Simulation summary

1. MgZnAl4O8 in F-43m, neutral H interstitial, 28-atom cell: HSE06@PBE (remark: doubtful) calculated widest gap near the Fermi level 2.387 eV
2. tetragonal TaNbSe₈ in No. 89: DFT-PBEsol (remark: doubtful: it includes the strain energy of another functional's geometry) formation energy -0.55 eV per atom
3. cubic dipotassium sodium aluminum hexafluoride in No. 225, Ca_Na, 1 in 4: DFT-r2SCAN lattice constant a 8.203 Å, mean distance from the doped site to its 6 nearest neighbours 2.251 Å, change in volume per atom 5.029 %
4. rhombohedral LiAgTaNbO₆ in No. 146: DFT-PBEsol formation energy -2.30 eV per atom
5. AlGa2P2As in Imm2: PET-MAD-S 1.6 (machine-learned potential) shear modulus (Hill average) 45.50 GPa, Young's modulus (Hill average) 113.2 GPa
6. trigonal Ga₃AlN₄ in No. 156, neutral V_Ga (site 3 of 3), 32-atom cell, from the pure elements: SevenNet-l3i5 (machine-learned potential) formation energy 7.07 eV
7. nickel monotelluride, thin (101̄0)-oriented layer, about 10 Å thick, with S for the outermost Te: DFT-PBEsol work function 5.33 eV
8. D022 TiAl3 in I4/mmm, (100) surface, 7.6 Å film: DFT-PBEsol work function 4.40 eV
9. trigonal EuGaAl₂As in No. 156: MACE-MPA-0 (machine-learned potential) shear modulus (Hill average) 13.59 GPa, Young's modulus (Hill average) 37.27 GPa, elastic constant C11 75.54 GPa, elastic constant C12 32.10 GPa, elastic constant C13 39.65 GPa, elastic constant C33 60.05 GPa
10. tetragonal HfZrSi₂O₈ in No. 82, Ga_Si (site 1 of 2), 1 in 4: DFT-PBE lattice constant a 4.821 Å, lattice constant c 10.58 Å, mean distance from the doped site to its 4 nearest neighbours 1.860 Å, change in volume per atom 2.775 %
11. orthorhombic SrZn₄Cu in No. 65: DFT-r2SCAN (remark: doubtful) energy of mixing from SrCu5 and SrZn5 in the P6/mmm structure -11.31 meV/atom
12. MnP-type PdSn, (1 0 0) surface plane, 6.1 Å film: DFT-PBEsol calculated band gap 0.00 eV [observed: bulk PdSn (B31, Pnma): band gap = 0 eV (a metal, no gap)]
13. cadmium metastannate, thin (0001)-oriented layer, about 15 Å thick (on the ordered crystal's own axes), with Sr for the outermost Cd: WC ionization potential 3.20 eV
14. orthorhombic CoPt₂Ni in No. 65: MACE-MPA-0 (machine-learned potential) formation energy -0.09 eV per atom
15. rhombohedral Sc₂AlGaO₆ in No. 146: DFT-PBEsol volume 10.3 Å³ per atom
16. monoclinic TiSnS₂Se₂ in No. 6, two-dimensional structure, 2 layers: PBE+D3(BJ) calculated band gap 0.00 eV
17. CdCl2-type nickel dichloride, under -4.5% of biaxial strain in the (0001) plane: DFT (LDA) largest spin moment on one atom 1.388 μB [observed: unstrained NiCl2 (CdCl2 type, R-3m): ordered moment = 2.11 μB (for Ni)]
18. trigonal SnSi₂Ge in No. 156: DFT-PBE volume 25.1 Å³ per atom
19. aluminium arsenide, Si_Al, 1 in 16: LAK (remark: doubtful: the moment doesn't fit the electron count, so bands are partly filled on this k-mesh) net spin moment of the cell 0.704 μB, largest spin moment on one atom 0.067 μB
20. hexagonal diamond Si in P63/mmc, (10-10) surface, 6.7 Å film, hydrogen-capped: PBE0@PBE (remark: doubtful: differences from other cells or methods may come from unequal k-meshes, smearings or other settings) ionization potential 5.44 eV
21. FeAsS in P21/c, (001) surface, 10.5 Å film: PET-OMat-S (machine-learned potential) surface energy 0.99 J/m²
22. rhombohedral PbSnSTe in No. 160, Ga_Pb, 1 in 7: DFT-PBEsol (remark: doubtful) substitution energy 0.43 eV
23. 1T-platinum ditelluride, (112̄0) surface plane, 6.1 Å film: DFT-PBE calculated band gap 0.00 eV [observed: PtTe2 (1T monolayer, P-3m1): band gap = 0.51 eV (monolayer, film, scanning tunneling spectroscopy)]
24. monoclinic HfTiSe₄ in No. 12: rVV10 density of states within about 0.2 eV of the Fermi level 0.213 states/eV per atom